DFT results

## ordered Mg$_{0.5}$Cd$_{0.5}$Te$_{0.5}$Se$_{0.5}$ [Cc, no. 9]
r²SCAN+D3(BJ)+SOC results
effective mass of electrons: 0.16 m₀

## ZrBrCl [P2$_1$/m, no. 11], isolated sheet, 2 ML
HSE06+D3 results
remark: doubtful
effective mass of electrons: 0.51 m₀

## ordered LaAlSi$_{0.5}$Ge$_{0.5}$O$_5$ [C2, no. 5]
r2SCAN results
effective mass of electrons: 0.50 m₀

## Ca$_2$HgBr$_6$ [C2/m, no. 12], isolated sheet, 1 layer thick
rVV10 results
effective mass of electrons: 0.76 m₀

## Ca2PtO4 [Pbam]
r²SCAN+rVV10 results
effective mass of electrons: 0.97 m₀

## In$_2$Ga$_4$Te$_3$Se$_3$ [Cm, no. 8], isolated sheet, 2 ML
rev-vdW-DF2 results
effective mass of electrons: 0.21 m₀

## Al4P2BiAs [I-4]
r2SCAN results
effective mass of electrons: 0.26 m₀

## ordered In$_{0.25}$Ga$_{0.75}$Te$_{0.25}$Se$_{0.75}$ [Cm, no. 8], isolated sheet, 2 ML
r²SCAN+D3(BJ) results
effective mass of electrons: 0.16 m₀

## BaPo [Fm-3m]
SCAN+rVV10 results
effective mass of electrons: 0.36 m₀

## F3Li2Rb [Immm]
LDA results
effective mass of electrons: 0.56 m₀

## Ca$_2$MnRe$_3$O$_{16}$ [Cm, no. 8]
r²SCAN+rVV10 results
remark: doubtful
effective mass of electrons: 7.56 m₀

## ZrVO$_4$F [C2/m, no. 12]
mTASK results
effective mass of electrons: 1.64 m₀

## SnZnS$_2$ [Cm, no. 8], isolated sheet, 1 layer thick
r²SCAN+D3(BJ) results
effective mass of electrons: 0.35 m₀

## ordered ScSbSe$_{1.5}$S$_{1.5}$ [Pm, no. 6]
r²SCAN+rVV10 results
effective mass of electrons: 0.70 m₀

## gold monoiodide [C2/m, no. 12], isolated sheet, 1 layer thick
PBEsol+D3(BJ) results
effective mass of electrons: 1.09 m₀

## Janus SnSSe, isolated sheet, 1 layer thick
GLLB-SC results
effective mass of electrons: 0.36 m₀

## Bi$_2$PoSe$_2$ [R3m, no. 160]
r²SCAN+rVV10 results
effective mass of electrons: 0.15 m₀

## MgCdZnSe$_3$ [P6$_3$mc, no. 186]
HISS results
effective mass of electrons: 0.16 m₀

## Mg$_4$SnSe$_5$ [Imm2, no. 44]
PBEsol results
effective mass of electrons: 0.69 m₀

## InAlTe3 [P21/c]
r²SCAN+D4 results
effective mass of electrons: 0.54 m₀

## CdAt$_2$ [R$\bar{3}$m, no. 166], isolated sheet, 2 ML
HSE06+D3 results
effective mass of electrons: 0.18 m₀

## Rb5Cl4I [I4/mmm]
r2SCAN results
effective mass of electrons: 0.43 m₀

## ordered BeHg$_{0.5}$Zn$_{0.5}$Se$_{0.5}$Te$_{1.5}$ [Pmm2, no. 25]
r2SCAN results
effective mass of electrons: 0.20 m₀

## CoTeMoO$_6$ [P2$_1$2$_1$2, no. 18], isolated sheet, 2 ML
r²SCAN+rVV10 results
remark: not the ground state; doubtful
effective mass of electrons: 1.93 m₀

## NaMg$_2$AlSe$_4$ [I$\bar{4}$2m, no. 121]
r2SCAN results
effective mass of electrons: 0.23 m₀

## bismuth oxyselenide [C2/c, no. 15]
r2SCAN results
effective mass of electrons: 0.32 m₀
experimental value: Bi2O2Se (I4/mmm): electron mass = 0.37 m_e (along c)

## Ca2CoTeO6 [P21/c]
r2SCAN results
remark: doubtful: the cell isn't fully relaxed
effective mass of electrons: 2.16 m₀

## AgCd$_2$GaSe$_4$ [I$\bar{4}$2m, no. 121]
HISS results
effective mass of electrons: 0.13 m₀

## Rb$_3$Lu$_2$ScPo$_6$ [C2/m, no. 12]
r2SCAN results
remark: doubtful
effective mass of electrons: 0.60 m₀

## chalcopyrite BeGeAs$_2$
WC results
effective mass of electrons: 0.31 m₀

## Au$_2$HgSiSTeSe$_2$ [Cm, no. 8]
r2SCAN results
remark: doubtful: it relaxed to a cell whose proportions differ from the given one's by over 8%
effective mass of electrons: 0.47 m₀

## ordered YTa$_{0.5}$Nb$_{0.5}$N$_2$O [C2, no. 5]
LDA results
effective mass of electrons: 0.36 m₀